At the DFT (PBEsol) level, Ga2GeTe [I-42d] (remark: doubtful: the gap is so narrow that the bands may be inverted) shows an electron effective mass m* of 0.02 mₑ.

According to DFT (PBEsol), CuPdP [#129] has a ρλ product along [001] of 11.38 10⁻¹⁶ Ω m².

At the PBEsol+DMFT level, AgCu2InSe4 [#121] shows a largest persistent d-electron local moment in the paramagnet of 0.023 Bohr magnetons, a highest instantaneous on-site magnetic moment of the d electrons of 0.406 Bohr magnetons and a quasiparticle mass enhancement 1/Z of 1.007.

At the LAK level, ordered TaTiGe0.5Si0.5 [#99] (at the lattice parameters of Ta2V2GeSi) shows a theoretical E_gap of 0.00 eV.

When unstrained PdSe2 (Pbca) is measured, the volume is 21.20 Å³/atom (diffraction). According to MACE-MPA-0 (machine-learned potential), 1T-PdSe2 [#164] (-1% [0001] uniaxial strain) has a V/N of 20.3 Å^3/atom.

At the HSE06 hybrid DFT level, Ca4Nb2O9 [#176] shows a theoretical minimum vertical band gap of 5.739 eV.

Measurements on Ba3GeS5 (Pnma) find a volume of 27.49 Å³/atom (296 K, diffraction). According to r2SCAN meta-GGA, Ba3GeS5 [#215] has a V/N of 32.3 Å^3/atom.

According to HSE06 hybrid DFT, FePtAl2 [#123] has a theoretical E_gap of 0.00 eV.

According to r2SCAN meta-GGA, CsRb2Cl3 [#164] has an electron effective mass m* of 0.43 mₑ.

According to DFT (PBEsol), MgSb2O6 [#162] has a shear modulus (VRH average) of 63.32 GPa, an E_Hill of 161.5 GPa, an elastic tensor component C11 of 278.1 GPa, an elastic tensor component C12 of 123.5 GPa and an elastic tensor component C13 of 58.14 GPa.

According to PET-MAD-S 1.6 (machine-learned potential), Ca4AsTe2Cl [#139] (remark: without LO-TO splitting) has a highest phonon wavenumber at q = 0 (without LO–TO splitting) of 215 cm-1.

At the r2SCAN+D3(BJ)-ATM level, Sr3Ca3SnS8 [#166] (+1.5% [11-20] uniaxial strain) shows a V/N of 26.1 Å^3/atom.

According to TASK, Ba2MgSe2Cl2 [#139] has an electron effective mass m* of 0.75 mₑ.

As measured, unstrained Ba2LaRuO6 (P-1) has an ordered moment of 1.96 μB (powder, for Ru, neutron diffraction). At the mTASK level, Ba2LaRuO6 [#148] (-2% [11-20] uniaxial strain) (remark: not the ground state) shows a maximum spin magnetic moment on a single atom of 2.238 Bohr magnetons.

According to GFN1-xTB (tight binding), GeBi4Te7 [#164] (remark: without LO-TO splitting) has a highest phonon wavenumber at q = 0 (without LO–TO splitting) of 193 cm-1.

According to DFT (PBEsol), Cu4ZnAl [#12] (under biaxial strain of -0.75% in the (100) plane) has a softest optical mode frequency at q = 0 (negative if unstable) of 126.4 cm-1.

According to r2SCAN meta-GGA, Rb2TiF4Cl2 [#12] (remark: doubtful) has a harmonic mean of the directional hole effective masses of 4.896 mₑ.

According to PET-MAD-S 1.6+D3(BJ) (machine-learned potential), Cs2AlGaF8 [I4/mmm] has an E_f of -3.37 eV atom⁻¹.

At the PET-MAD-S 1.6 (machine-learned potential) level, V2CuGa [#47] shows a bulk modulus of 171 GPa.

According to PBE0, CsCl-type KH [Pm-3m] (+2.4% biaxial strain in the (001) plane) has a softest optical mode frequency at q = 0 (negative if unstable) of 339.1 cm-1.

At the HSE06+BSE level, BTaO4 [I41/amd] shows an Eb^exc of the direct-exciton ground state of 0.524 eV, a first bright exciton energy EX of 4.764 eV and a refractive index at λ = 589 nm from the Bethe–Salpeter equation of 2.261.

At the mBJ level, K2O [#62] shows an electron effective mass m* of 0.51 mₑ.

At the r2SCAN meta-GGA level, wurtzite MgSe [#186] (under biaxial strain of -1.2% in the (10-10) plane) (remark: without LO-TO splitting) shows a highest phonon wavenumber at q = 0 (without LO–TO splitting) of 303 cm-1.

Measurements on In2O3 (R-3c) find a volume of 12.61 Å³/atom (diffraction). According to DFT-LDA, In2O3 [#148] has a V/N of 13.3 Å^3/atom.